Simulation summary

Task: estimate the an optimally tuned hybrid with spin-orbit coupling result for trigonal Rb₂PdC₂ (No. 164).
Answer: computed band gap 2.9 eV
In experiments on it, the optical gap is 2.77 eV (at the absorption edge's inflection point, at an unstated temperature, by diffuse reflectance, on a powder).

Task: estimate the G0W0 with spin-orbit coupling result for orthorhombic NbNS (No. 59).
Answer: computed band gap 1.0 eV

Task: estimate the HSE06 result for Ga2SnCl8 (C2/m).
Answer: computed band gap 4.3 eV

Q: What does HSE06 give for SrRuPbH6 (F-43m)?
A: The computed band gap is 2.5 eV.

Task: estimate the HSE06 result for CuCd2GaTe4 (I-42m).
Answer: computed band gap 1.3 eV

Q: What does r2SCAN give for cubic TiTc (No. 221)?
A: The computed band gap is 0.0 eV.

Task: estimate the HSE06 result for orthorhombic RaHBr (No. 62).
Answer: computed band gap 4.3 eV

Q: What does HSE06 give for jeppeite (K₂Ti₆O₁₃)?
A: The computed band gap is 4.5 eV.
Experiment gives K2Ti6O13 (C2/m) a band gap of 3.5 eV (powder).

Q: What does HSE06 give for SrPtS (Pnma)?
A: The computed band gap is 1.2 eV.

Q: What does G0W0 with spin-orbit coupling give for orthorhombic Cd₃PI₃ (No. 25)?
A: The computed band gap is 2.5 eV.

Task: estimate the r²SCAN+rVV10 result for RbTl2Cr3O12 (P-3).
Answer: computed band gap 2.3 eV

Q: What does DD-r²SCANH give for orthorhombic K₄S₃Cl₂ (No. 31)?
A: The computed band gap is 3.9 eV.

Task: estimate the HSE06 result for monoclinic Li₂Al₂SiS₆ (No. 9).
Answer: computed band gap 4.5 eV

Q: What does HSE06 give for Li4ZnO3 (Pmn21)?
A: The computed band gap is 4.3 eV.

Q: What does HSE06 give for monoclinic Cs₂ThO₃ (No. 12)?
A: The computed band gap is 4.4 eV.

Task: estimate the r²SCAN+rVV10 result for monoclinic Li₃TiS₃I (No. 6).
Answer: computed band gap 0.8 eV

Q: What does HSE06 give for triclinic Ca₅(AsO₄)₃F apatite?
A: The computed band gap is 6.2 eV.

Task: estimate the HSE06 result for vacancy-ordered double perovskite Cs₂TiI₆.
Answer: computed band gap 1.8 eV
In the lab, it shows a band gap of 1.02 eV.

Q: What does HSE06 give for Bi7Ta3O18 (C2/m)?
A: The computed band gap is 3.5 eV.

Task: estimate the PBEsol result for rhombohedral ZnHf₂N₃ (No. 160).
Answer: computed band gap 0.0 eV

Q: What does r2SCAN give for hexagonal ThAgHg (No. 194)?
A: The computed band gap is 0.0 eV.

Task: estimate the r2SCAN result for RhAs2 (P21/c).
Answer: computed band gap 0.4 eV
Experiment gives it an optical gap of 1.15 eV (powder, 298 K, diffuse reflectance).

Q: What does HSE06 give for TlBr (Cmcm)?
A: The computed band gap is 2.7 eV.
Experimentally, TlBr (CsCl type, Pm-3m) has a band gap of 2.68 eV (indirect).

Q: What does HSE06 give for orthorhombic Cs₂Bi₂ZnS₅ (No. 62)?
A: The computed band gap is 2.4 eV.